With HLE16, we obtain for Cs2TeO2F4 in I4/mmm (remark: doubtful) an orientationally averaged effective hole mass (harmonic average) of 6.975 m₀.

With MS-B86bl, we obtain for Rh5Co in P2/m (spins parallel) a magnetic moment per atom of 0.38 Bohr magnetons per atom.

With SOGGA, we obtain for cubic Laves phase PuPt2 a DOS near EF (about ±0.2 eV) of 2.557 states/eV per atom, a degree of spin polarisation around EF of 88.04 %, an isotropic shear modulus μ (Hill approximation) of 96.68 GPa, an E_VRH of 249.8 GPa, an elastic constant C11 of 307.9 GPa and an elastic constant C12 of 146.3 GPa.

With MACE-MPA-0 (machine-learned potential), we obtain for B35 iron monogermanide (+2.4% uniaxial strain along [11-20], other dimensions held) a strain energy of 6.169 meV atom⁻¹ and an applied uniaxial stress (σ > 0 for tension) of 5.532 GPa.

With SevenNet-l3i5 (machine-learned potential), we obtain for AlIn2GaP3Sb in Pm (+0.8% biaxial strain in the (001) plane) a strain energy of 1.290 meV atom⁻¹ and an average of the two in-plane principal stresses (tension taken as positive) of 0.996 GPa.

With PBEsol, we obtain for Sc3Au2Zn4 in C2/m a DOS near EF (about ±0.2 eV) of 0.596 states/eV per atom.

With HSE06+D3, we obtain for InGa2TeSe2 in P3m1 (+1% biaxial strain in the (0001) plane) a cell length a of 3.995 Å, a lattice constant c of 25.18 Å, a D_calc of 5.152 g/cm3, a mean nearest-neighbour distance of 2.576 Å, a smallest first-neighbour distance of selenium of 2.531 Å and a maximum distance from Se to its first-shell neighbors of 2.630 Å.

With HSE06, we obtain for AgBiTe2 in R3m (remark: doubtful: it relaxed to a cell whose proportions differ from the given one's by over 8%) an average volume per atom of 37.9 Å³/atom. As measured, AgBiTe2 (P-3m1) has a volume of 29.89 Å³/atom (diffraction).

Calculations on In2Al10AsP7Sb4 in Cm with SevenNet-0 (machine-learned potential) yield a bulk modulus of 62 GPa.

Calculations on MgMnIn4Se8 in R3m with r2SCAN (remark: not the ground state) yield an E_form of -0.83 eV/atom.

With MS-B86bl, we obtain for Nb5Te4 in I4/m (+2% uniaxial strain along [001]) a DOS near EF (about ±0.2 eV) of 0.621 states/eV per atom.

Calculations on PbZn2Se2Te in P3m1 with HSE06 yield an E_form of -0.57 eV/atom.

With r²SCAN+D3(BJ), we obtain for Si6H22N2O6P2 in P21/c (remark: doubtful) an average electron effective mass of 2.11 m₀.

With r²SCAN+rVV10, we obtain for cadmium orthogermanate in Pbam a calculated Eg^dir of 1.160 eV.

Calculations on RuAl2 in Pnma with PBEsol+DMFT yield a largest persistent d-electron local moment in the paramagnet of 0.088 μ_B, a maximum instantaneous local moment of a d shell of 1.390 μ_B and a quasiparticle mass renormalisation of 1.106.

With GFN1-xTB (tight binding), we obtain for TiMo2TaS8 in P-6m2 (+1.6% uniaxial strain along [1-100], other dimensions held) (remark: doubtful: it relaxed to a cell whose proportions differ from the given one's by over 8%) a DOS near EF (about ±0.4 eV) of 0.469 states/eV per atom, a strain energy of 1.996 meV atom⁻¹ and an applied uniaxial stress (σ > 0 for tension) of 2.177 GPa.

Calculations on NiAuPd3Ga in P-6m2 with PBEsol yield an E_form of -0.19 eV/atom.

With r2SCAN, we obtain for Ge3Si2C in P3m1 an average volume per atom of 18.2 Å³/atom.

With B1WC, we obtain for Sr4ZnO5 in I4/m a calculated Eg^dir of 4.088 eV.

With WC, we obtain for HgSn3TeSe3 in Amm2 a DOS near EF (about ±0.2 eV) of 0.277 states/eV per atom.

With LDA, we obtain for Li2V2Se3S in P3m1 an average electron effective mass of 0.98 m₀.

With MACE-MPA-0 (machine-learned potential), we obtain for CaIr2In2 in P21/m an isotropic shear modulus μ (Hill approximation) of 17.48 GPa, an E_VRH of 48.96 GPa, an E − E(Fmmm) of 25.12 meV atom⁻¹, a Poisson's ratio from the Hill-averaged bulk and shear moduli of 0.401, a longitudinal sound speed in the polycrystalline material of 3.315 km s⁻¹ and a transverse elastic wave velocity in the polycrystal of 1.349 km s⁻¹.

With HSE06, we obtain for Fe5Sn2Si in Cmmm (-1.5% uniaxial strain along [010]) (remark: not the ground state) a calculated VBM–CBM gap of 0.00 eV.

Calculations on Ag4Zn2SnSiO8 in P1 (-1.6% biaxial strain in the (100) plane) with MACE-MPA-0 (machine-learned potential) yield an average volume per atom of 14.4 Å³/atom.